C6H6N2O2 (P21/c): calculated and measured properties

Volume. Calculations give 8.92 Å³/atom with r²SCAN+rVV10. Measurements give 9.68 Å³/atom (diffraction) and 8.98 Å³/atom (100 K, diffraction).